First-principles data

Compound	Symmetry	Method	Result	experiment
CaBe(OH)4	No. 23	DFT-HSE06	calculated lowest direct bandgap 6.66 eV; density 2.37 g/cm^3; E_compound − E_competing phases 59 meV/atom	-
copper manganite	No. 74	r²SCAN+U	calculated lowest direct bandgap 0.76 eV	-
thallium gallium disulfide	No. 119	HSEsol	calculated lowest direct bandgap 2.39 eV; calculated E_g (with SOC) 1.41 eV; density 6.24 g/cm^3; E_compound − E_competing phases 60 meV/atom	TlGaS2 (C2/c): density 5.72 g/cm³ (single crystal, 293 K); TlGaS2 (monoclinic layered, C2/c): band gap 2.55 eV (10 K); TlGaS2 (monoclinic, C2/c): smallest direct gap 2.62 eV (single crystal, low temperature, exciton peak plus estimated exciton binding energy, exciton absorption)
Mg3ZnO4	C2/m	r²SCANh	calculated lowest direct bandgap 5.55 eV; density 4.51 g/cm^3	-